- Na2NiCrF7 (space group Imma), -0.5% biaxial strain in the (001) plane: DFT-PBEsol maximum site-projected spin moment 2.838 μ_B, strain energy 0.438 meV atom⁻¹, ⟨σ∥⟩ (tension positive) -0.697 GPa
- BaCu₂O₂ (space group I4₁/amd): DFT-PBEsol E_form -1.4 eV per atom
- Fe4Ir2GaSi (space group P-4m2): LAK magnetization M 1.4 μB/atom
- delta-Pd₂Al₃ (space group P3̄m1), under uniaxial strain of +2% in the [11̄00] direction: rSCAN mean density of states in a window of roughly ±0.2 eV centred on EF 0.218 states/eV per atom
- GeH₂ClI (space group Pna2₁), external pressure of 4 GPa: r²SCAN0 calculated lowest direct band-gap energy E_dir 5.233 eV
- Mg2HgZnSe3S (space group Cm), at 1.5 GPa: hybrid DFT (HSE06) average electron effective mass 0.17 m0
- HfAu5 (space group Cmmm), on the lattice of HfRh5: DFT (r2SCAN) mean nearest-neighbor separation 2.735 angstrom, average distance from the Au site to its 12 nearest neighbors 2.747 angstrom
- WPtSe2Te2 (space group P-3m1): r²SCAN+rVV10 (remark: doubtful: differences from other cells or methods may come from unequal k-meshes, smearings or other settings) elastic stiffness coefficient c44 14.27 GPa
- Na6O2ClBr (space group Cmmm): DFT-PBEsol mean atomic volume 18 Å^3/atom
- UFeGa₅ (space group P4/mmm), uniaxial strain ∥ [110]: +3%, transverse dimensions constant: DFT (r2SCAN) (remark: doubtful) mean density of states in a window of roughly ±0.2 eV centred on EF 0.565 states/eV per atom, spin polarisation of the electronic states near the Fermi level 21.26 %, maximum site-projected spin moment 2.240 μ_B
- C₂₈H₃₂CdO₉ (space group C2): MACE-MPA-0+D3(BJ) (machine-learned potential) mean atomic volume 10 Å^3/atom [measured: volume 9.73 Å³/atom (295 K, diffraction)]
- Ga₈P₇Sb (space group I4̄2m), keeping the Ga₈As₇Sb lattice: DFT (r2SCAN) calculated VBM–CBM gap 1.0 eV
- Sc₂Co₃Al (space group P6₃/mmc): hybrid DFT (HSE06) (remark: doubtful: a missing or small moment may come from starting with too little spin, or none) mean atomic volume 14 Å^3/atom
- K₂Ag (space group P6/mmm): DFT-PBEsol mean atomic volume 36 Å^3/atom
- Ag₂CdSiSe₂Te₂ (space group Fmm2): DFT-PBEsol mean atomic volume 28 Å^3/atom
- VWS₃Se (space group P3m1), external pressure of 8 GPa: rVV10 mean atomic volume 17 Å^3/atom